Computed values

Q: What does DFT (PBE) give for YAg (Pm-3m, cubic)?
A: The volume is 24.2 Å³ per atom.
Measurements on YAg (Pm-3m) find a volume of 23.52 Å³/atom (diffraction).

Q: What does PBE0 give for terbium manganite (Pnma, orthorhombic)?
A: The volume is 11.4 Å³ per atom.
In the lab, it shows a volume of 11.49 Å³/atom (diffraction).

Task: estimate the LAK result for L12 PdAu<sub>3</sub> (Pm-3m, cubic).
Answer: volume 18.4 Å³ per atom

Q: What does AFQMC, under hydrostatic pressure give for fluorite-type SrCl2 (Fm-3m) (on the r2SCAN+rVV10 structure) (remark: in a supercell of 6 atoms, carried to the infinite crystal by the RPA)?
A: The bulk elastic modulus is 37 GPa.
In experiments on it, the bulk modulus is 33.5 GPa (fluorite, 300 K, adiabatic, from single-crystal constants, pulse ultrasonic elastic constants).

Task: estimate the HSEsol result for BN (F-43m).
Answer: elastic constant C<sub>33</sub> 851 GPa, elastic constant C<sub>44</sub> 491 GPa and elastic constant C<sub>66</sub> 491 GPa
When BN (F-43m) is measured, the C44 is 480 GPa (cubic).

Q: What does DFT (PBEsol) give for Nd<sub>10</sub>OSe<sub>14</sub> (I4<sub>1</sub>/acd, tetragonal)?
A: The volume is 24.7 Å³ per atom.
When it is measured, the volume is 25.10 Å³/atom (293 K, diffraction).

Task: estimate the DFT (PBEsol) result for CuAs2O4 (P42/mbc).
Answer: theoretical min. direct gap 0.89 eV

Q: What does rev-vdW-DF2 give for rock-salt manganese monoxide?
A: The spin moment of manganese is 4.01 μ_B.
Experiment gives it an ordered moment of 4.58 μB (for Mn).

Q: What does r2SCAN+D4 give for LiBH4 (Pnma)?
A: The volume is 8.4 Å³ per atom.

Q: What does PBE+D3 give for rock-salt europium(II) selenide (remark: the same as its TO mode, since it is a metal in this method)?
A: The zone-centre longitudinal optic mode frequency is 148 cm-1.
As measured, EuSe (Fm-3m) has a zone-centre LO phonon of 189 cm⁻¹ (cubic, 2 K, IR measurement).

Task: estimate the PBE+D3 result for chalcopyrite ZGP.
Answer: high-frequency dielectric constant 11.9
Measurements on ZnGeP2 (I-42d) find an electronic permittivity of 10.07 (chalcopyrite).

Q: What does BEEF-vdW give for La<sub>5</sub>Ge<sub>3</sub> (P6<sub>3</sub>/mcm, hexagonal)?
A: The unit cell dimension a is 9.056 Å and the unit-cell edge length c is 6.938 Å.
As measured, La5Ge3 (P63/mcm) has a = 8.958, c = 6.795 Å (Mn5Si3 type, x-ray diffraction).

Task: estimate the r2SCANh result for CA2 (C2/c, monoclinic).
Answer: theoretical min. direct gap 5.67 eV

Q: What does r2SCAN meta-GGA give for beta-Bi<sub>2</sub>Mo<sub>2</sub>O<sub>9</sub> (using the r2SCAN-rVV10 relaxed structure) (remark: of the electrons alone, at long wavelengths)?
A: The optical refractive index is 2.25 and the birefringence is 0.0539.

Task: estimate the PBE0 result for manganese phosphorus triselenide (R-3, rhombohedral).
Answer: formation energy -0.58 eV per atom

Q: What does PBE0 give for rock-salt lithium chloride (remark: without LO-TO splitting)?
A: The highest Γ-point phonon frequency is 177 cm-1.
In experiments on LiCl (Fm-3m), the highest zone-centre phonon is 201 cm⁻¹ (film, far-infrared transmission).

Task: estimate the r2SCAN with independent particles and HSE06's gap, at long wavelengths result for sillenite-type Bi<sub>12</sub>GeO<sub>20</sub> (geometry: r2SCAN).
Answer: optical refractive index 2.32 and birefringence 0.000
As measured, it has a refractive index of 2.55.

Q: What does r2SCAN+D4 give for hexagonal Pd<sub>2</sub>Ge?
A: The magnetization M is 0.00 μB per atom.

Q: What does HISS give for Sm<sub>4</sub>GaSbS<sub>9</sub> (Aea2, orthorhombic) (geometry: r2SCAN) (remark: 4f levels left out)?
A: The theoretical electronic band gap is 3.49 eV.
As measured, it has a band gap of 2.23 eV (orthorhombic).

Task: estimate the r2SCAN0 result for α-K<sub>2</sub>Hg<sub>3</sub>Sn<sub>2</sub>S<sub>8</sub>.
Answer: theoretical electronic band gap 3.24 eV
When it is measured, the band gap is 2.4 eV (α, orthorhombic).

Task: estimate the MS2 result for zinc-blende boron phosphide (F-43m, cubic).
Answer: volume 11.6 Å³ per atom
In the lab, it shows a volume of 11.68 Å³/atom (diffraction).

Q: What does DFT (PBEsol) give for olivine Tm<sub>2</sub>ZnS<sub>4</sub>?
A: The formation energy is -1.73 eV per atom.

Task: estimate the LAK result for MgAl2O4 spinel (Fd-3m) (remark: without LO-TO splitting).
Answer: highest Γ-point phonon frequency 778 cm-1
Measurements on it find a highest zone-centre phonon of 768 cm⁻¹ (cubic spinel, single crystal, confocal Raman).

Task: estimate the r2SCANh result for B2 thallium(I) bromide.
Answer: static ε<sub>r</sub> 58.1
Experiment gives it a static permittivity of 29.8 (table mostly at 300 K).

Q: What does vdW-DF3-opt2 give for epsilon-FeSi (P213)?
A: The spin moment of iron is 0.00 μ_B.

Task: estimate the r2SCAN-L result for rock-salt hafnium monocarbide.
Answer: formation energy -1.01 eV per atom
When HfC (Fm-3m) is measured, the formation enthalpy is -54.2 kcal/mol (298 K).

Q: What does r2SCAN+D3 give for Al2W3O12 (Pbcn) (remark: D3 may have made this false)?
A: The highest Γ phonon frequency (with NAC) is 1065 cm-1.

Q: What does HSEsol give for europium iron garnet (Ia-3d, cubic)?
A: The theoretical min. direct gap is 2.93 eV.

Q: What does BLYP give for lanthanum tetraboride (P4/mbm, tetragonal)?
A: The unit cell dimension a is 7.377 Å and the unit-cell edge length c is 4.233 Å.
When LaB4 (P4/mbm) is measured, a = 7.324, c = 4.181 Å.

Q: What does r2SCAN0 give for La<sub>4</sub>FeSb<sub>2</sub>S<sub>10</sub> (Pbcm, orthorhombic)?
A: The spin moment of iron is 3.44 μ_B.

Q: What does vdW-DF-cx give for marcasite-type FeSe2 (Pnnm)?
A: The volume is 16.2 Å³ per atom.
In experiments on it, the volume is 16.52 Å³/atom (198 K, diffraction).

Q: What does PBE0 give for rock-salt zirconium monocarbide (Fm-3m, cubic)?
A: The formation energy is -0.98 eV per atom.
When it is measured, the formation enthalpy is -47.7 kcal/mol (298 K).